triclinic Ti<sub>8</sub>Al<sub>7</sub>SbN<sub>16</sub>(01-3) slab (P-1) | r2SCAN | surface formation energy 1.14 J/m2
tetragonal Nb<sub>4</sub>HfSb<sub>4</sub> (I4/m) | r2SCAN | average energy of a set of vacancies 2.67 eV
trigonal CoLi<sub>2</sub>O<sub>2</sub> (P-3m1) | r2SCAN | calculated density 4.11 g cm⁻³ | decomposition energy (negative if stable) 104 meV per atom | cohesive energy 4.33 eV/atom
Li2MgGeO4 (Pc) | r2SCAN | volume 10.8 A^3/atom
rhombohedral K<sub>2</sub>SrSe<sub>2</sub>O<sub>8</sub> (R-3m) | HSE06 | theoretical E<sub>g</sub>^dir 6.09 eV | theoretical electronic band gap E<sub>g</sub> with SOC included 6.09 eV
Cu15Ga4Ge (P4/mmm), (115) surface | BEEF-vdW, on RPBE's structures (remark: relaxed again to a volume 8% larger than its try's) | OH adsorption energy (BEEF-vdW) 0.10 eV | E<sub>ads</sub>(Cl) from BEEF-vdW -0.88 eV | ΔΔE_ads(Cl − OH) from DFT with BEEF-vdW -0.98 eV
orthorhombic RuMgB (Fddd) | r2SCAN | magnetic moment 0.00 μ_B/atom
YSc3O6 (Ia-3) | an estimate of Ce³⁺'s light (PBEsol ΔSCF and a learned potential's force constants) | estimated Ce³⁺ Stokes shift 0.33 eV | estimated spectral width of each of the two luminescence bands of trivalent cerium at room temperature 256 meV
orthorhombic In<sub>2</sub>Mg<sub>3</sub>Ge<sub>3</sub>(100) slab (Pnma), another cut | PBEsol | E<sub>vac</sub> − E<sub>F</sub> 4.27 eV
tetragonal Ir<sub>2</sub>Nb<sub>2</sub>Ca (I4/mmm) | RPA on RPBE's orbitals, for r2SCAN+rVV10's lowest face | surface energy in the random phase approximation 1.67 J/m2
rhombohedral Hf<sub>5</sub>Y<sub>3</sub>N<sub>8</sub> (R-3m), neutral vacancy on the nitrogen sublattice | r2SCAN with the RPA's correction | RPA-corrected nitrogen vacancy formation energy 3.85 eV
tetragonal Y<sub>2</sub>SiTe(100) slab (I4<sub>1</sub>/amd) | r2SCAN | E<sub>vac</sub> − E<sub>F</sub> 3.88 eV
orthorhombic ordered Mg<sub>0.75</sub>Cd<sub>0.25</sub>S (Cmmm) | r2SCAN+rVV10 | formation energy from the elements -1.44 eV/atom
orthorhombic NaKSe (Pnma) | r2SCAN | r2SCAN-calculated ε<sub>inf</sub> 3.63
Zr2Fe3Si (P63/mmc), (20-23) surface | r2SCAN | surface formation energy 2.43 J/m2
monoclinic W<sub>5</sub>Nb<sub>2</sub>Ta<sub>5</sub> (C2/m) | r2SCAN | meta-GGA (r2SCAN) adsorption energy for *O -2.439 eV